Calculated properties

Crystal	Symmetry	System	Functional	Calculated band gap [eV]	experimental value
VTa	P4/nmm	4:4 superlattice	vdW-DF3-opt2	0.0	-
Zn<sub>4</sub>Cd<sub>2</sub>Se<sub>3</sub>Te<sub>3</sub>	P3m1	-	PBE0	1.6	-
AgYCaSrSe<sub>4</sub>	P2/m	biaxially strained by +0.8% in the (001) plane	PBEsol	0.7	-
Ag<sub>4</sub>ScY	C2/m	biaxially strained by +1% in the (010) plane	LDA	0.0	-
Mg2Ge4TeS2Se3	Cm	-	evGW@r2SCAN	0.7	-
Zn5SSe4	R3m	-1.2% biaxial strain in the (11-20) plane	GW (G0W0 from PBEsol)	2.5	ZnS0.2Se0.8 (P63mc): band gap 2.84 eV (nanostructure, UV-vis absorption edge)
kesterite ZnAg<sub>2</sub>SiSe<sub>4</sub>	-	-	LDA	0.7	-
In<sub>2</sub>ZrY<sub>2</sub>	Immm	-	HSE06	0.0	-